Simulation summary

Compound & Symmetry & System & Method & Remark & Result & measured \\
\hline
rhombohedral Ga$_2$ScAlO$_6$ & R$\bar{3}$, No. 148 & - & MACE-MPA-0 (machine-learned potential) & - & lowest Γ-point phonon frequency excluding acoustic modes (imaginary reported as negative) 121.1 cm^-1 & - \\
2H-metallic silver & - & - & r2SCAN meta-GGA & - & V/N 17 Å³/atom & volume = 17.81 Å³/atom (diffraction) \\
Pb8SSe3Te4 & C2/m & - & DFT-LDA & - & theoretical smallest valence-to-conduction band gap at the same k-point 0.367 eV & - \\
triclinic ordered Ge$_{0.5}$Si$_{0.5}$O$_2$ & P1, No. 1 & P1 site ordering, fraction of unlike pairs = 50% & DFT-LDA & doubtful: it includes the strain energy of another functional's geometry & energy relative to the C2 ordering with 75% unlike pairs -4.465 meV per atom & - \\
2H-carborundum & - & starting from the wurtzite structure & vdW-DF-cx & - & G$_{Hill}$ 187.3 GPa; isotropic Young's modulus in the Voigt–Reuss–Hill (VRH) scheme 437.6 GPa; energy relative to the P$\bar{6}$m2 phase -597.1 meV per atom; Hill-averaged Poisson ratio 0.168; H$_V$ (empirical estimate) 28.28 GPa & SiC (4H, P63mc): Poisson's ratio = 0.14 (single crystal, 298 K); SiC (phase not stated): shear modulus = 169 GPa (296 K, listed among synthetic fibers), Knoop hardness = 2500 kgf/mm² (CVD); SiC (α, hexagonal, P63mc): Young's modulus = 480 GPa \\
rhombohedral LaYAl$_2$O$_6$ & R32, No. 155 & - & MACE-MPA-0 (machine-learned potential) & without LO-TO splitting & top zone-centre optical mode 731 cm^-1 & - \\
orthorhombic Mn$_2$CuAl & Pmmm, No. 47 & - & DFT (PBEsol) & - & lattice constant a 2.679 angstrom; length of lattice vector b 3.547 angstrom; unit cell dimension c 5.215 angstrom; crystal density 6.716 g/cm3; mean NN distance 2.565 angstrom & - \\
rock-salt copper monoxide & - & - & DFT (PBE) & - & elastic Debye temperature θ$_D$ 357.6 K & CuO (C2/c): Debye temperature = 390 K (calorimetric, low-temperature heat capacity) \\